Calculated properties

crystal, symmetry, case, functional, remark, result, experiment
GaYN₂, #160, -, DFT-PBE, -, lowest optical phonon at the zone centre (negative if imaginary) 105.0 cm⁻¹, -
Au₂Sb, #129, -, DFT-PBEsol, -, calculated band gap 0.00 eV, -
ordered ZnSn₀.₅Ge₀.₅O₃, #146, -1.5% uniaxial strain along [0001], rigid-ion Morse (force field), -, volume 10.1 Å³ per atom, -
BaSrTi2O6, P4/mmm, -, DFT-r2SCAN, -, electron effective mass 0.62 electron masses, -
face-centered cubic lithium metal, -, -, MEAM (force field), -, volume 21.3 Å³ per atom, volume 21.35 Å³/atom (diffraction)
As2SeTe2, C2/m, -, PBE+D3(BJ), -, formation energy 0.00 eV per atom, -
ordered Ca₀.₅Sr₀.₅SnO₃, #123, -, PBE0@PBE, -, calculated smallest direct gap 4.103 eV, -
AgAl₄, #187, -2% biaxial strain in the (11-20) plane, DFT-PBEsol, -, strain normal to the (11-20) plane 2.035 %, -
Sc₃V₃Bi₂, #38, at 1 GPa, DFT-PBEsol, doubtful, density of states within about 0.2 eV of the Fermi level 1.169 states/eV per atom, -
Ti₄TaNb₂Al₉, #47, -, PET-OMat-S (machine-learned potential), -, shear modulus (Hill average) 51.45 GPa; Young's modulus (Hill average) 135.1 GPa, -
Si₃GeSn₂, #44, +2% uniaxial strain along [010], GFN1-xTB (tight binding), -, volume 25.7 Å³ per atom, -
ordered Mg₀.₇₅Zn₀.₂₅Se, #187, -, MACE-MPA-0 (machine-learned potential), -, volume 24.7 Å³ per atom, -
Tl₂Te₅, #87, -, DFT-PBE, -, calculated band gap 0.31 eV, -
In5GaP6, P3m1, -, GFN1-xTB (tight binding), -, volume 25.8 Å³ per atom, -
LaBi₃, #221, -, PET-MAD-S 1.6 (machine-learned potential), -, volume 31.0 Å³ per atom, -
ScB₅N₆, #155, -, PBE+D3(BJ), -, electron effective mass 0.69 electron masses, -
C15 LaNi₂, -, +0.5% biaxial strain in the (111) plane, MACE-MPA-0 (machine-learned potential), without LO-TO splitting, highest zone-center phonon 192 cm⁻¹, -
AsF₅ (arsenic pentafluoride), #87, at 1 GPa, PBE+D3(BJ), -, lowest optical phonon at the zone centre (negative if imaginary) -100.9 cm⁻¹; mean electronic relative permittivity 2.247; long-wavelength refractive index (mean over directions) 1.499; birefringence (extraordinary less ordinary index) 0.088, -
CaHfO2F2, R3m, -, HSE06@PBE, -, calculated band gap 7.53 eV, -
Mo₂TiN₃, #10, -, PET-OMAD-S (machine-learned potential), -, lowest optical phonon at the zone centre (negative if imaginary) -255.0 cm⁻¹, -
Ag₁₂Sn₃Sb, #25, -, PET-OMat-S (machine-learned potential), -, volume 19.6 Å³ per atom, -
ordered CsCaCl₂.₅Br₀.₅, #65, -, DFT-PBEsol, -, lattice constant a 10.70 Å; lattice constant b 11.03 Å; lattice constant c 5.351 Å; density 3.171 g/cm³; mean distance to the nearest neighbour 2.908 Å, -
IrPtGeSi, Pmn21, -, AM05, -, density of states within about 0.2 eV of the Fermi level 0.145 states/eV per atom, -
wurtzite cadmium sulphide, -, -, SevenNet-l3i5+D3(BJ) (machine-learned potential), -, shear modulus (Hill average) 12.65 GPa; Young's modulus (Hill average) 35.39 GPa; elastic constant C11 75.39 GPa; elastic constant C12 52.38 GPa; elastic constant C13 45.26 GPa; elastic constant C33 88.66 GPa, "shear modulus 15 GPa (hexagonal, 293 K, polycrystal average from single-crystal data), Young's modulus 45 GPa, C11 86.5 GPa, C12 58.1 GPa (wurtzite, 300 K), C13 46.2 GPa (hexagonal, single crystal), C33 93.8 GPa (hexagonal, single crystal, constant electric field)"